PBEsol gives zinc-blende InSb in F-43m a volume of 35 Å³/atom. When InSb (F-43m) is measured, the volume is 34.12 Å³/atom (diffraction). PET-OMat-S (machine-learned potential) predicts that Sn5Si6 in C2/c (at 6 GPa) has a volume of 20 Å³/atom.